{"compound": "lithium hexafluoroarsenate", "space_group": "R-3", "system": "(0001) in-plane biaxial strain of -1.6%", "method": "PET-MAD-S 1.6 (machine-learned potential)", "volume [Å³ per atom]": 11.2}
{"compound": "Mn2PCl", "space_group": "P3m1", "system": "spins ferromagnetic", "method": "DFT-PBEsol", "volume [Å³ per atom]": 16.1}
{"compound": "Pb2Cd4Se3Te3", "space_group": "P3m1", "method": "DFT-PBEsol", "volume [Å³ per atom]": 34.4}
{"compound": "WTiNb2O8", "space_group": "Pm", "system": "-0.5% axial strain in the [001] direction", "method": "DFT-PBEsol", "volume [Å³ per atom]": 11.2}
{"compound": "Ti3PtSi4", "space_group": "Pm", "method": "DFT-PBEsol", "volume [Å³ per atom]": 14.5}
{"compound": "ordered MgS0.5Te0.5", "space_group": "P3m1", "method": "PET-MAD-S 1.6+D3(BJ) (machine-learned potential)", "volume [Å³ per atom]": 27.2}
{"compound": "ordered Hf0.5Zr0.5N", "space_group": "Pmma", "method": "DFT-PBEsol", "volume [Å³ per atom]": 11.6}
{"compound": "SnPtS4", "space_group": "P2/m", "system": "(001) in-plane biaxial strain of +1%", "method": "PBE+D3(BJ)", "volume [Å³ per atom]": 20.4}
{"compound": "In2AlP2As", "space_group": "P-3m1", "method": "DFT (LDA)", "volume [Å³ per atom]": 19.2}
{"compound": "PbSb2O6-type SrSb2O6", "space_group": "P-31m", "system": "+3% biaxial strain in the (0001) plane", "method": "CHGNet 0.3.0 (machine-learned potential)", "volume [Å³ per atom]": 15.3, "experimental value": "unstrained SrSb2O6 (P-31m): volume = 14.35 Å³/atom (294 K, diffraction)"}
{"compound": "ordered Zr0.5Ti0.5Si", "space_group": "P21/m", "system": "(010) in-plane biaxial strain of -0.5%", "method": "MACE-MPA-0 (machine-learned potential)", "volume [Å³ per atom]": 16.2}
{"compound": "ordered Mg0.5Hg0.5Se", "space_group": "P3m1", "system": "-2.25% axial strain in the [1-100] direction", "method": "vdW-DF-cx", "volume [Å³ per atom]": 28.5}
{"compound": "ScTi3N4", "space_group": "Pm-3m", "method": "GFN1-xTB (tight binding)", "volume [Å³ per atom]": 9.3}
{"compound": "ordered Hf0.5Zr0.5Se2", "space_group": "R-3m", "system": "6 GPa", "method": "DFT-r2SCAN", "volume [Å³ per atom]": 20.7}
{"compound": "RbYOTe", "space_group": "Pmm2", "method": "DFT-PBE", "volume [Å³ per atom]": 34.5}
{"compound": "HfRh3", "space_group": "Pm-3m", "system": "10 GPa", "method": "rSCAN", "volume [Å³ per atom]": 14.4, "experimental value": "HfRh3 (Pm-3m) at ambient pressure: volume = 14.96 Å³/atom (diffraction)"}